Computed values

| Compound | Symmetry | System | Functional | Remark | ω_max(Γ) [cm^-1] | experiment |
|---|---|---|---|---|---|---|
| ReLi2Cl6 | R-3 | - | rVV10 | not the ground state; without LO-TO splitting | 335 | - |
| VPtSi | F-43m | fixed VRuSi cell | DFT-PBEsol | without LO-TO splitting | 324 | - |
| WMo2 | P-3m1 | +3% strain along the [0001] axis, no transverse cell relaxation | DFT-PBEsol | without LO-TO splitting | 232 | - |
| In3P2As | Imm2 | - | DFT-PBEsol | without LO-TO splitting | 322 | - |
| cesium sodium lanthanum chloride (Cs2NaLaCl6) | P4/mmm | - | MACE-MPA-0 (machine-learned potential) | without LO-TO splitting | 267 | - |
| B1 lithium chloride | - | +3% biaxial strain parallel to (111), zero out-of-plane strain | DFT-PBEsol | without LO-TO splitting | 170 | LiCl (Fm-3m): highest zone-centre phonon 201 cm⁻¹ (film, far-infrared transmission) |
| rocksalt vanadium carbide | Fm-3m | - | rev-vdW-DF2 | without LO-TO splitting | 551 | - |
| alpha-quartz beryllium fluoride | - | - | DFT-PBE | without LO-TO splitting | 847 | - |